Computed values

Li$_{3}$AgCl$_{4}$ (I-42m, no. 121) by LDA (remark: doubtful: it includes the strain energy of another functional's geometry) -> ΔE$_{f}$ -1.59 eV/atom
CaMgSe$_{2}$ (Cmcm, no. 63) by revTPSS -> ΔE$_{f}$ -1.67 eV/atom
ZnBe$_{4}$S$_{2}$Se$_{3}$ (Imm2, no. 44) by r2SCAN+D4 (remark: doubtful: it includes the strain energy of another functional's geometry) -> ΔE$_{f}$ -1.03 eV/atom
MgPb$_{3}$SeTe$_{3}$ (R3m, no. 160) by PET-MAD-S 1.6 (machine-learned potential) -> ΔE$_{f}$ -0.57 eV/atom
diplatinum silicide (Fm-3m, no. 225) by r2SCAN -> ΔE$_{f}$ -0.76 eV/atom [experimental value: Pt2Si (I4/mmm): formation enthalpy = -190 kJ/mol (298.15 K, calorimetry)]
Hf$_{2}$TaZr$_{3}$N$_{6}$ (R32, no. 155) by HSE06 (remark: doubtful: it includes the strain energy of another functional's geometry) -> ΔE$_{f}$ -1.68 eV/atom
Ba3Y (P-6m2) by PBEsol -> ΔE$_{f}$ 0.16 eV/atom
CoNi$_{2}$In$_{2}$ (P3m1, no. 156) by PBEsol -> ΔE$_{f}$ 0.07 eV/atom